Calculated properties

With r²SCAN+rVV10, we obtain for tetragonal thallium indium telluride a ΔHf of -0.5 eV atom⁻¹.
Calculations on the (010) facet of GeSiB₇As₇ [Pmm2] with DFT-r2SCAN yield a γ_surf of 1.4 J m⁻².
Calculations on Zn2GeO4 [I-42d] with DFT-r2SCAN yield a bulk modulus B of 123 GPa. When Zn2GeO4 (R-3) is measured, the bulk modulus is 117.8 GPa (powder, 295 K, synchrotron X-ray diffraction in a diamond anvil cell).
Calculations on Heusler Fe2TiSn [Fm-3m] with r²SCAN+rVV10 yield a mean atomic volume of 14 Å³ per atom. Experimentally, Fe2TiSn (Fm-3m) has a volume of 14.01 Å³/atom (diffraction).